Simulation summary

Calculations on MgO with PBEsol yield a Poisson's ratio from the Hill-averaged bulk and shear moduli of 0.186, a longitudinal sound velocity vl (polycrystalline) of 9.527 km/s, a polycrystalline transverse sound velocity of 5.915 km/s and a ΘD (elastic) of 920.9 K. As measured, it has a Poisson's ratio of 0.175, a longitudinal speed of sound of 9.67 km/s (rock salt, 300 K, Hill average of single-crystal constants, ultrasonic pulse), a transverse speed of sound of 5.76 km/s (293 K) and a Debye temperature of 946 K (periclase, single crystal).

With PBEsol, we obtain for Au2Bi (Fd-3m) a Poisson's ratio from the Hill-averaged bulk and shear moduli of 0.392, a longitudinal sound velocity vl (polycrystalline) of 3.178 km/s, a polycrystalline transverse sound velocity of 1.339 km/s and a ΘD (elastic) of 163.8 K. In experiments on it, the Debye temperature is 153 K (cubic Laves phase, single crystal, calorimetric, low-temperature heat capacity).

With PBEsol, we obtain for perovskite KMgF3 (Pm-3m) a Poisson's ratio from the Hill-averaged bulk and shear moduli of 0.235, a longitudinal sound velocity vl (polycrystalline) of 6.619 km/s, a polycrystalline transverse sound velocity of 3.894 km/s and a ΘD (elastic) of 551.5 K. Measurements on it find a Poisson's ratio of 0.233 (cubic perovskite, 293 K, Hill average of single-crystal elastic constants, ultrasonic pulse), a longitudinal speed of sound of 6.62 km/s (perovskite structure, polycrystal), a transverse speed of sound of 3.934 km/s (cubic perovskite, 293 K, Hill average of single-crystal elastic constants, ultrasonic pulse) and a Debye temperature of 547 K (295 K, from elastic constants, from the room-temperature average sound velocity listed by Poirier).

Calculations on K2S (Fm-3m) (at 2 GPa) with PBEsol yield a Poisson's ratio from the Hill-averaged bulk and shear moduli of 0.345, a longitudinal sound velocity vl (polycrystalline) of 4.584 km/s, a polycrystalline transverse sound velocity of 2.227 km/s and a ΘD (elastic) of 239.7 K.

Calculations on cubic AlP with PBE yield a Poisson's ratio from the Hill-averaged bulk and shear moduli of 0.260, a longitudinal sound velocity vl (polycrystalline) of 7.942 km/s, a polycrystalline transverse sound velocity of 4.525 km/s and a ΘD (elastic) of 543.9 K. Experimentally, it has a Debye temperature of 687 K (300 K).

Calculations on GaP with PET-OMAD-S (machine-learned potential) yield a Poisson's ratio from the Hill-averaged bulk and shear moduli of 0.259, a longitudinal sound velocity vl (polycrystalline) of 5.764 km/s, a polycrystalline transverse sound velocity of 3.286 km/s and a ΘD (elastic) of 399.9 K. Experiment gives it a Poisson's ratio of 0.244 (isotropic average of measured elastic constants), a longitudinal speed of sound of 6.32 km/s (298 K), a transverse speed of sound of 3.75 km/s and a Debye temperature of 460 K (zincblende, 0 K).

With PBEsol, we obtain for half-Heusler LiCdAs (F-43m) a Poisson's ratio from the Hill-averaged bulk and shear moduli of 0.245, a longitudinal sound velocity vl (polycrystalline) of 4.256 km/s, a polycrystalline transverse sound velocity of 2.473 km/s and a ΘD (elastic) of 299.7 K.

Calculations on CdTe with PBEsol yield a Poisson's ratio from the Hill-averaged bulk and shear moduli of 0.349, a longitudinal sound velocity vl (polycrystalline) of 3.209 km/s, a polycrystalline transverse sound velocity of 1.544 km/s and a ΘD (elastic) of 159.2 K. In the lab, it shows a Poisson's ratio of 0.4, a longitudinal speed of sound of 3.08 km/s, a transverse speed of sound of 1.7 km/s (zincblende, 300 K) and a Debye temperature of 160.8 K (from elastic constants, limit T to 0 K).

With PET-OMAD-S (machine-learned potential), we obtain for MgAgSb (F-43m) a Poisson's ratio from the Hill-averaged bulk and shear moduli of 0.386.

With PBEsol, we obtain for rock-salt CaTe (Fm-3m) a Poisson's ratio from the Hill-averaged bulk and shear moduli of 0.240, a longitudinal sound velocity vl (polycrystalline) of 4.091 km/s, a polycrystalline transverse sound velocity of 2.394 km/s and a ΘD (elastic) of 251.2 K.

With PBEsol, we obtain for diamond-cubic Ge (Fd-3m) (at 4.5 GPa) a Poisson's ratio from the Hill-averaged bulk and shear moduli of 0.254, a longitudinal sound velocity vl (polycrystalline) of 5.313 km/s, a polycrystalline transverse sound velocity of 3.053 km/s and a ΘD (elastic) of 362.9 K. Experimentally, Ge (Fd-3m) at ambient pressure has a Poisson's ratio of 0.207 (isotropic average of measured elastic constants), a longitudinal speed of sound of 5.41 km/s and a transverse speed of sound of 3.26 km/s. Experimentally, Ge (diamond, Fd-3m) at ambient pressure has a Debye temperature of 370 K.

Calculations on zinc-blende BP ([110]–[001] shear strain: +3.38%) with PBEsol yield a Poisson's ratio from the Hill-averaged bulk and shear moduli of 0.135, a longitudinal sound velocity vl (polycrystalline) of 11.34 km/s, a polycrystalline transverse sound velocity of 7.367 km/s and a ΘD (elastic) of 1064 K. As measured, unstrained BP (F-43m) has a Poisson's ratio of 0.19. As measured, unstrained BP (zincblende, F-43m) has a Debye temperature of 1025 K.

With PET-OMAD-S (machine-learned potential), we obtain for zinc-blende ZnS a Poisson's ratio from the Hill-averaged bulk and shear moduli of 0.308, a longitudinal sound velocity vl (polycrystalline) of 5.343 km/s, a polycrystalline transverse sound velocity of 2.813 km/s and a ΘD (elastic) of 349.6 K. In the lab, it shows a Poisson's ratio of 0.29 (sphalerite, CVD material), a longitudinal speed of sound of 5.51 km/s (β), a transverse speed of sound of 2.776 km/s (295 K, Voigt-Reuss-Hill average of measured elastic constants) and a Debye temperature of 315 K (zincblende).

With PBEsol, we obtain for P-Ti3AlC a Poisson's ratio from the Hill-averaged bulk and shear moduli of 0.228, a longitudinal sound velocity vl (polycrystalline) of 8.475 km/s, a polycrystalline transverse sound velocity of 5.028 km/s and a ΘD (elastic) of 684.5 K. Experimentally, Ti3AlC (Pm-3m) has a Poisson's ratio of 0.25 (powder).

With PBEsol, we obtain for ordered Sc0.5Al0.5N (P4/mmm) (+2.4% [110] uniaxial strain) a Poisson's ratio from the Hill-averaged bulk and shear moduli of 0.184, a longitudinal sound velocity vl (polycrystalline) of 10.35 km/s, a polycrystalline transverse sound velocity of 6.435 km/s and a ΘD (elastic) of 978.5 K.

With PBEsol, we obtain for NaCl-type AgI a Poisson's ratio from the Hill-averaged bulk and shear moduli of 0.365, a longitudinal sound velocity vl (polycrystalline) of 3.003 km/s, a polycrystalline transverse sound velocity of 1.386 km/s and a ΘD (elastic) of 155.4 K. Measurements on AgI (B3, F-43m) find a longitudinal speed of sound of 2.28 km/s (polycrystal). Measurements on AgI (phase not stated) find a transverse speed of sound of 0.88 km/s (298 K). Measurements on AgI (zincblende, F-43m) find a Debye temperature of 134 K. Measurements on AgI (β, P63mc) find a Poisson's ratio of 0.4.

Calculations on cubic BaCl2 with PBEsol yield a Poisson's ratio from the Hill-averaged bulk and shear moduli of 0.330, a longitudinal sound velocity vl (polycrystalline) of 3.742 km/s, a polycrystalline transverse sound velocity of 1.886 km/s and a ΘD (elastic) of 199.0 K.

With PET-OMAD-S (machine-learned potential), we obtain for face-centered cubic Pb a Poisson's ratio from the Hill-averaged bulk and shear moduli of 0.403, a longitudinal sound velocity vl (polycrystalline) of 2.084 km/s, a polycrystalline transverse sound velocity of 0.840 km/s and a ΘD (elastic) of 91.10 K. Measurements on it find a Poisson's ratio of 0.44 (polycrystal, 295 K), a longitudinal speed of sound of 2.16 km/s (polycrystal, 295 K), a transverse speed of sound of 700 m/s (293 K) and a Debye temperature of 105 K (0 K, from elastic constants).

With PET-OMAD-S (machine-learned potential), we obtain for Au (Fm-3m) a Poisson's ratio from the Hill-averaged bulk and shear moduli of 0.447, a longitudinal sound velocity vl (polycrystalline) of 3.089 km/s, a polycrystalline transverse sound velocity of 0.954 km/s and a ΘD (elastic) of 126.0 K. In experiments on it, the Poisson's ratio is 0.42, the longitudinal speed of sound is 3240 m/s (293 K, hard drawn), the transverse speed of sound is 1.2 km/s (polycrystal, 295 K) and the Debye temperature is 165 K (fcc).

Calculations on antifluorite K2Se (Fm-3m) with PBEsol yield a Poisson's ratio from the Hill-averaged bulk and shear moduli of 0.290, a longitudinal sound velocity vl (polycrystalline) of 3.531 km/s, a polycrystalline transverse sound velocity of 1.921 km/s and a ΘD (elastic) of 192.6 K.

Calculations on A15 V3Pt with PBEsol yield a Poisson's ratio from the Hill-averaged bulk and shear moduli of 0.308, a longitudinal sound velocity vl (polycrystalline) of 5.966 km/s, a polycrystalline transverse sound velocity of 3.142 km/s and a ΘD (elastic) of 440.0 K.

With PBEsol, we obtain for B1 MgS a Poisson's ratio from the Hill-averaged bulk and shear moduli of 0.217, a longitudinal sound velocity vl (polycrystalline) of 7.524 km/s, a polycrystalline transverse sound velocity of 4.524 km/s and a ΘD (elastic) of 575.4 K.

With PBEsol, we obtain for MgAgAs-type TiPtGe (P = 6 GPa) a Poisson's ratio from the Hill-averaged bulk and shear moduli of 0.345, a longitudinal sound velocity vl (polycrystalline) of 5.226 km/s, a polycrystalline transverse sound velocity of 2.539 km/s and a ΘD (elastic) of 332.3 K.

With PBEsol, we obtain for KCl a Poisson's ratio from the Hill-averaged bulk and shear moduli of 0.272, a longitudinal sound velocity vl (polycrystalline) of 3.970 km/s, a polycrystalline transverse sound velocity of 2.222 km/s and a ΘD (elastic) of 235.7 K. Experimentally, it has a Poisson's ratio of 0.27 (cubic, polycrystal, 293 K), a longitudinal speed of sound of 3.88 km/s (sylvite, isotropic polycrystal average), a transverse speed of sound of 2.175 km/s (295 K, Voigt-Reuss-Hill average of measured elastic constants) and a Debye temperature of 235 K (calorimetric, limit T to 0 K).